First-principles data

| Formula | Space group | Case | Method | Remark | Result | experimental value |
|---|---|---|---|---|---|---|
| In2 N4 Zn1 Zr1 | I-4 | - | PBEsol | - | static εr 13.2 | - |
| CdI2-type SiS2 | P-3m1 | -1.5% biaxial strain in the (0001) plane | HSE06+D3 | - | calculated energy band gap 2.21 eV | - |
| Cd1 Mg1 S1 Se1 | P3m1 | at 6 GPa | TASK | - | harmonic mean of the directional hole effective masses 0.734 m_e | - |
| ordered ScTe0.5Se1.5 | P1 | -4.5% biaxial strain in the (010) plane | r2SCAN | without LO-TO splitting | highest-frequency Γ mode without LO–TO splitting 297 1/cm | - |
| K1 S5 Tl1 | Cm | - | HLE16 | - | direction-averaged optical dielectric constant 3.582; static refractive index n(0) averaged over directions 1.893 | - |
| SrRhSn | P4/nmm | - | HSE06 | - | C33 61.43 GPa; C44 24.24 GPa; Poisson's ratio (Voigt–Reuss–Hill average) 0.248; longitudinal acoustic velocity (polycrystalline average) 3.787 km s⁻¹; transverse wave speed cT in a polycrystalline solid 2.192 km s⁻¹; Debye temperature ΘD from the average sound velocity 245.2 K | - |
| Fr2SnCl4 | I4/mmm | - | PET-MAD-S 1.6 (machine-learned potential) | - | lowest ω_opt(Γ) (< 0 if imaginary) 30.15 1/cm | - |
| TlLiMg3O4 | Cm | - | PBEsol | - | direction-averaged optical dielectric constant 4.571; static refractive index n(0) averaged over directions 2.138 | - |
| Br2 Cl2 Cs1 Fr1 | P-1 | - | r2SCAN | - | transverse wave speed cT in a polycrystalline solid 1.114 km s⁻¹; Debye temperature ΘD from the average sound velocity 105.5 K | - |
| Al1 As2 In3 P2 | P3m1 | - | PBEsol | - | lowest ω_opt(Γ) (< 0 if imaginary) 40.04 1/cm | - |
| Ga5 Ti3 | Pmmm | - | HSE12 | without LO-TO splitting | highest-frequency Γ mode without LO–TO splitting 325 1/cm | - |
| Ba2 Br2 Ca1 Cl1 Sb1 | P4/mmm | - | r2SCAN | - | harmonic mean of the directional hole effective masses 0.321 m_e | - |
| ZrScPd4Zn6 | I4mm | - | r2SCAN | - | mass density 8.522 g/cm³; average nearest-neighbor distance ⟨dNN⟩ 2.688 Å; cell length a 4.600 Å; unit-cell parameter c 17.57 Å; average nearest-neighbor distance around Sc (CN = 14) 2.987 Å; average nearest-neighbor distance around Zr (CN = 14) 2.988 Å | - |
| stannite Cu2CdSnSe4 | I-42m | -1.2% biaxial strain in the (100) plane | r2SCAN | - | unit-cell parameter c 11.33 Å; mass density 5.747 g/cm³; average nearest-neighbor distance ⟨dNN⟩ 2.465 Å; min. Se–1NN distance 2.414 Å; longest Se–X distance (X = first-shell neighbor) 2.655 Å; out-of-plane strain ε⊥ for the (100) orientation 1.581 % | unstrained Cu2CdSnSe4 (stannite, I-42m): a = 5.829, c = 11.404 Å (ceramic, 300 K, powder XRD); unstrained Cu2CdSnSe4 (tetragonal, I-42m): density = 5.77 g/cm³ |
| Ag2 As2 Ba1 Ca1 | P-3m1 | -2% biaxial strain in the (11-20) plane | revPBE0+SOC | - | calculated energy band gap 1.11 eV | - |
| Be3 Mg1 Se4 | P-43m | - | PBEsol | - | V/N 19.1 Å³/atom | - |